How well do first-principles methods describe Ac2O3 (P-3m1)?

Lattice constant a: calculated: DFT-PBEsol 4.064 Å; hybrid DFT (HSE06) 4.077 Å; DFT (r2SCAN) 4.095 Å | measured: 4.08 Å (hexagonal); 4.078 Å (hexagonal)
Volume: calculated: hybrid DFT (HSE06) 18.19 Å³/atom; PET-OMat-S (machine-learned potential) 18.51 Å³/atom; DFT (r2SCAN) 18.34 Å³/atom; PET-OMat-S+D3(BJ) (machine-learned potential) 17.33 Å³/atom; SevenNet-l3i5 (machine-learned potential) 18.52 Å³/atom; PBEsol+SOC 17.77 Å³/atom; r²SCAN+rVV10 18.1 Å³/atom; SOGGA11 17.9 Å³/atom; DFT-PBEsol 17.81 Å³/atom; OFR2 17.87 Å³/atom; DFT-PBE 18.58 Å³/atom | measured: 18.16 Å³/atom (diffraction)
Density: calculated: DFT (r2SCAN) 9.09 g/cm³; DFT-PBEsol 9.362 g/cm³; hybrid DFT (HSE06) 9.16 g/cm³; DFT-PBE 8.97 g/cm³; r²SCAN+rVV10 9.19 g/cm³ | measured: 9.19 g/cm³ (hexagonal, 293 K)
Lattice constant c: calculated: DFT (r2SCAN) 6.314 Å; DFT-PBEsol 6.224 Å; hybrid DFT (HSE06) 6.32 Å | measured: 6.3 Å (hexagonal); 6.29 Å (hexagonal La2O3 type, X-ray diffraction)